Computed values

formula & symmetry & case & expt. & functional & V/N [Å³/atom] \\
\hline
Hf₅Pb₃B & P6₃/mcm, hexagonal & - & - & DFT (r2SCAN) & 20.5 \\
Gd6WO12 & R-3 & - & - & r2SCAN+rVV10 & 13.9 \\
Ag₁₆CuHg₈Sn₇Se₈S₂₄ & Cm, monoclinic & - & - & r2SCAN+rVV10 & 24.7 \\
U2Ru2Sn & P4/mbm & no spin & - & DFT (r2SCAN) & 19.6 \\
LiNi₃Ga₄ & R3̄m, rhombohedral & - & - & DFT (r2SCAN) & 12.2 \\
Sr2LuBiO6 & P21/c & - & - & r2SCAN+rVV10 & 14.4 \\
Mg₂HgCdSe₄ & I4̄2m, tetragonal & - & - & r2SCAN+rVV10 & 27.3 \\
Gd₃AlO₆ & Cmc2₁, orthorhombic & - & - & DFT (r2SCAN) & 13.6 \\
AuIn₁₅Se₁₆S₈ & Cm, monoclinic & - & - & r2SCAN+rVV10 & 32.1 \\
Zr₂Co & I4/mcm, tetragonal & - & volume = 18.62 Å³/atom (diffraction) & DFT (PBEsol) & 17.6 \\
Lu₅Te₇ & C2/m, monoclinic & - & - & DFT (r2SCAN) & 30.5 \\
In₂TeS₄ & Pnna, orthorhombic & - & - & r2SCAN+rVV10 & 31.2 \\